{"compound": "NiMo7", "space_group": "P4/mmm, #123", "method": "WC", "mean density of states in a window of roughly ±0.2 eV centred on E_F [states/eV per atom]": 0.884}
{"compound": "La3Au3Sb2AsH3", "space_group": "R3", "method": "PET-MAD-S 1.6 (machine-learned potential)", "remark": "without LO-TO splitting", "highest phonon wavenumber at q = 0 (without LO–TO splitting) [cm-1]": 1195}
{"compound": "Ta2CrMn3", "space_group": "R-3m, #166", "system": "spins parallel", "method": "r2SCAN+SOC", "magnetic moment per atom [μB per atom]": 0.68}
{"compound": "C13H17F2N5O2Pt", "space_group": "P-1, #2", "method": "rVV10", "polycrystalline shear modulus in the Voigt-Reuss-Hill approximation [GPa]": 5.28, "E_Hill [GPa]": 14.05, "Poisson's ratio (Voigt–Reuss–Hill average)": 0.330}
{"compound": "Ca5MgSe6", "space_group": "P-62m, #189", "method": "SG4", "ΔH_f [eV per atom]": -1.69}
{"compound": "Sr2AsCl", "space_group": "R-3m, #166", "method": "PBEsol", "ΔH_f [eV per atom]": -1.71}
{"compound": "Cs2LiInCl6", "space_group": "Fm-3m, #225", "system": "on the lattice of Cs2LiFeCl6", "method": "evGW@r2SCAN", "theoretical direct gap E_g,dir [eV]": 6.327}
{"compound": "BaSrPt2Ge6", "space_group": "Amm2, #38", "method": "HSE06", "ΔH_f [eV per atom]": -0.68}
{"compound": "CdZrO3", "space_group": "Pnma", "system": "at 20 GPa", "method": "PBEsol", "theoretical direct gap E_g,dir [eV]": 3.148}
{"compound": "Fe2Rh8Zn2SnPb3", "space_group": "I4/mmm, #139", "system": "+1.6% uniaxial strain along [001]", "method": "r²SCAN", "mean density of states in a window of roughly ±0.4 eV centred on E_F [states/eV per atom]": 0.471, "near-E_F spin polarization [%]": -40.53, "largest atomic spin magnetic moment [μB]": 3.417, "E_strain [meV/atom]": 1.195, "uniaxial stress (tension positive) [GPa]": 1.782}
{"compound": "HfIr2Cu", "space_group": "P4/mmm, #123", "method": "r²SCAN", "θ_D from the mean sound velocity [K]": 340.2}
{"compound": "Ba3Ge2Si2", "space_group": "Immm, #71", "method": "PET-OMat-S (machine-learned potential)", "atomic volume [Å³/atom]": 30.2}
{"compound": "In5P2Sb3", "space_group": "Imm2, #44", "method": "LDA", "atomic volume [Å³/atom]": 30.1}
{"compound": "Nb4W", "space_group": "I4/m", "method": "PBEsol", "mean density of states in a window of roughly ±0.2 eV centred on E_F [states/eV per atom]": 1.135}
{"compound": "Fe8MnNi", "space_group": "P3m1, #156", "method": "PET-OMat-S (machine-learned potential)", "remark": "without LO-TO splitting", "highest phonon wavenumber at q = 0 (without LO–TO splitting) [cm-1]": 294}
{"compound": "Ta5Mo", "space_group": "P-3m1, #164", "method": "r2SCAN+rVV10", "mean density of states in a window of roughly ±0.2 eV centred on E_F [states/eV per atom]": 1.089}
{"compound": "MgZnSiAl2", "space_group": "I4mm", "system": "+2% uniaxial strain along [110]", "method": "r2SCAN+D4", "atomic volume [Å³/atom]": 17.5}
{"compound": "La4GeAsSe2", "space_group": "Cmmm", "method": "SevenNet-0 (machine-learned potential)", "atomic volume [Å³/atom]": 29.3}
{"compound": "PbWO4", "space_group": "I41/amd", "method": "PBEsol", "elastic stiffness coefficient c13 [GPa]": 50.70, "elastic stiffness coefficient c33 [GPa]": 144.1, "elastic stiffness coefficient c44 [GPa]": 14.88, "Poisson's ratio (Voigt–Reuss–Hill average)": 0.385, "polycrystalline longitudinal sound velocity [km s⁻¹]": 3.571, "aggregate shear-wave velocity V_S [km s⁻¹]": 1.546}
{"compound": "AlB2-type VB2", "space_group": "P6/mmm, #191", "system": "-1.6% biaxial strain in the (0001) plane", "method": "PET-OMat-S (machine-learned potential)", "frequency of the lowest Γ-point optical mode (negative values denote imaginary frequencies) [cm-1]": 471.3}
{"compound": "Sc3Y2Ga2N7", "space_group": "R3m, #160", "system": "-1.2% biaxial strain in the (0001) plane", "method": "SevenNet-l3i5 (machine-learned potential)", "atomic volume [Å³/atom]": 11.8}
{"compound": "Mg3La3IrPd2", "space_group": "P-62m", "method": "r²SCAN", "atomic volume [Å³/atom]": 23.6}
{"compound": "Hf2SnGeO8", "space_group": "I-4m2, #119", "system": "+0.75% shear strain between [110] and [001]", "method": "PBEsol", "effective mass of electrons [m_0]": 0.41}
{"compound": "FePt2Rh", "space_group": "I-4m2, #119", "method": "r²SCAN", "remark": "doubtful", "atomic volume [Å³/atom]": 14.3}
{"compound": "TiSn3SSe7", "space_group": "P3m1", "system": "+0.75% biaxial strain in the (0001) plane", "method": "LAK", "theoretical energy gap [eV]": 0.57}
{"compound": "Mn4Se3S", "space_group": "P-43m, #215", "method": "GAM", "remark": "not the ground state", "theoretical energy gap [eV]": 0.77}
{"compound": "LaRuIrAsP", "space_group": "C2221, #20", "method": "r²SCAN", "theoretical energy gap [eV]": 0.00}
{"compound": "Ti3GaC", "space_group": "Pm-3m", "system": "+3% biaxial strain in the (001) plane, other dimensions held", "method": "HSE06", "theoretical energy gap [eV]": 0.00}
{"compound": "Sr2SiPtO6", "space_group": "I4/m, #87", "method": "LDA", "theoretical energy gap [eV]": 0.35}
{"compound": "In3PBi2", "space_group": "P4/mmm", "method": "HSE06", "atomic volume [Å³/atom]": 26.0}
{"compound": "NiNb2O6", "space_group": "Cmmm, #65", "method": "r²SCAN", "remark": "not the ground state", "effective mass of electrons [m_0]": 0.87}
{"compound": "WZ InP", "system": "+0.75% shear strain between [0001] and [1-100]", "method": "r²SCAN", "effective mass of electrons [m_0]": 0.08, "experiment": "InP (P63mc): electron mass 0.078 m_e (nanostructure, along c, magneto-photoluminescence up to 29 T)"}